Computed values

Sn2C3Si3 (P3m1, trigonal); SevenNet-l3i5 (machine-learned potential) (remark: doubtful: it relaxed to a cell whose proportions differ from the given one's by over 8%); elastic tensor component C44 46.49 GPa; polycrystalline Poisson's ratio ν (Hill average) 0.281; longitudinal sound speed in the polycrystalline material 6.006 km/s; transverse elastic wave velocity in the polycrystal 3.314 km/s; Θ_D (elastic) 446.9 K
HfNb2TiC4 (C2/m), +2.4% biaxial strain in the (001) plane; PBE; electronic DOS in a window of about ±0.2 eV centered on the Fermi energy 0.334 states/eV per atom; E_strain 23.48 meV atom⁻¹; average in-plane normal stress (+ tensile, − compressive) 13.06 GPa
Zn2SnGeO6 (R3, rhombohedral), -0.8% biaxial strain in the (0001) plane; PBEsol; perpendicular strain ε_⊥ along the (0001) normal 0.735 %
intermetallic AgCu2Bi (F-43m, cubic); r²SCAN; mean atomic volume 17.8 A^3/atom
Pb6SnSe7 (I4/mmm), +2% uniaxial strain along [001], other dimensions held; MACE-MPA-0 (machine-learned potential); E_strain 3.390 meV atom⁻¹; axial stress under uniaxial loading (tensile positive) 1.740 GPa
rock-salt TiN (Fm-3m); PBE (remark: without LO-TO splitting); ω_max(Γ) 507 cm^-1
NaLiO2 (P63/mmc); PBEsol; mean atomic volume 10.3 A^3/atom
sodium copper hafnium selenide (NaCuHfSe3) (Pnma, orthorhombic), +3.6% uniaxial strain along [001]; PBE; theoretical direct band gap 0.376 eV; vs measured: unstrained NaCuHfSe3 (P21/m): band gap = 1.3 eV (powder, diffuse reflectance)
intermetallic W3Cr5 (Cmm2, orthorhombic); r²SCAN; electronic DOS in a window of about ±0.2 eV centered on the Fermi energy 0.616 states/eV per atom
scandium indium aluminum nitride (Sc2InAlN4) (P2/m, monoclinic); GW (G0W0 from PBE); theoretical band gap 2.55 eV
Na2Be3S4 (P-6m2); PBE+D3 (remark: doubtful: it includes the strain energy of another functional's geometry); heat of formation -1.01 eV atom⁻¹
magnesium lanthanum indium oxide (MgLaInO4) (I4mm, tetragonal), on the lattice of MgLaYO4; r²SCAN; theoretical band gap 1.92 eV
MgZn3SSe3 (Pm, monoclinic); MACE-MPA-0 (machine-learned potential); mean atomic volume 23.7 A^3/atom
ScAlN2 (P4/mmm); rVV10; minimum optical phonon frequency ω_min at the Γ point (imaginary modes negative) 104.8 cm^-1
gallium aluminum antimonide (Ga2AlSb3) (P3m1, trigonal); PET-MAD-S 1.6+D3(BJ) (machine-learned potential); elastic tensor component C44 23.57 GPa; polycrystalline Poisson's ratio ν (Hill average) 0.276; Vickers hardness (empirical model) 4.136 GPa; longitudinal sound speed in the polycrystalline material 4.149 km/s; transverse elastic wave velocity in the polycrystal 2.309 km/s; Θ_D (elastic) 250.2 K
Zn4Sn2SiGeN8 (P1, triclinic), -3% biaxial strain in the (001) plane; PW91; orientationally averaged effective hole mass (harmonic average) 0.490 mₑ
intermetallic MnCoPdNi (Pmmm, orthorhombic); PBEsol; electronic DOS in a window of about ±0.2 eV centered on the Fermi energy 1.264 states/eV per atom; spin polarization around the Fermi energy -9.49 %; largest single-site spin moment (m_max) 3.129 μB
BaLaCo2O6 (P4/mmm), spins ferromagnetic; PBEsol; heat of formation -2.07 eV atom⁻¹
B-Ta2O5, +1.5% biaxial strain in the (010) plane; r²SCAN; lattice parameter a 13.05 Å; b 4.811 Å; lattice constant c 5.620 Å; theoretical density 8.566 g/cc; average nearest-neighbor distance 1.900 Å; shortest O–neighbor distance in the first coordination shell 1.847 Å; vs measured: Ta2O5 (C2/c): a = 12.785, b = 4.854, c = 5.528 Å (X-ray powder diffraction, on the paper's own axes); unstrained Ta2O5 (phase not stated): density = 8.2 g/cm³ (printed as specific gravity)
PbSeO3, 2D sheet, +1.5% biaxial strain in its plane; PBE; orientationally averaged effective hole mass (harmonic average) 2.380 mₑ
InBN2 (Cm); PBEsol; average electron effective mass 0.20 mₑ
cobalt nickel boride (CoNi3B2) (Fmm2, orthorhombic), +1.5% uniaxial strain along [001]; PBE; lattice parameter a 4.218 Å; b 7.006 Å; lattice constant c 7.149 Å; theoretical density 8.069 g/cc; average nearest-neighbor distance 2.126 Å; shortest Co–neighbor distance in the first coordination shell 2.118 Å
BaCaYNbO6 (F-43m, cubic); MACE-MPA-0 (machine-learned potential); mean atomic volume 15.2 A^3/atom
NbMoCN (R3m, rhombohedral), -1% biaxial strain in the (0001) plane; PBE; electronic DOS in a window of about ±0.2 eV centered on the Fermi energy 0.371 states/eV per atom; average electron speed at the Fermi level 5.409 10⁵ m/s; E_strain 3.877 meV atom⁻¹; average in-plane normal stress (+ tensile, − compressive) -5.584 GPa
V3WS4Se4 (P-6m2); PBE; theoretical band gap 0.00 eV
gallium selenide (GaSe), 2D sheet; HSE06@PBE; ionization potential (IP) 6.31 eV
chalcopyrite CdSnAs2; PET-OMat-S (machine-learned potential); G_VRH 19.10 GPa; E_VRH 49.81 GPa; elastic tensor component C11 57.18 GPa; elastic tensor component C12 33.75 GPa; elastic tensor component C13 35.17 GPa; elastic tensor component C33 58.39 GPa; vs measured: Young's modulus = 75 GPa
copper rhodium oxide (CuRhO2) (I4_1/amd, tetragonal); revPBE; mean atomic volume 11.1 A^3/atom; vs measured: CuRhO2 (R-3m): volume = 11.71 Å³/atom (diffraction)
NbP (P-6m2); revPBE; heat of formation -1.01 eV atom⁻¹
tantalum aluminum carbide (Ta5Al2C3) (R-3m, rhombohedral), at 4 GPa; PBE; mean atomic volume 13.6 A^3/atom
Sn2GeSi (R3m, rhombohedral); PET-MAD-S 1.6 (machine-learned potential); compression modulus 50 GPa
ReSTe (P6_3mc, hexagonal); LDA; minimum optical phonon frequency ω_min at the Γ point (imaginary modes negative) 24.80 cm^-1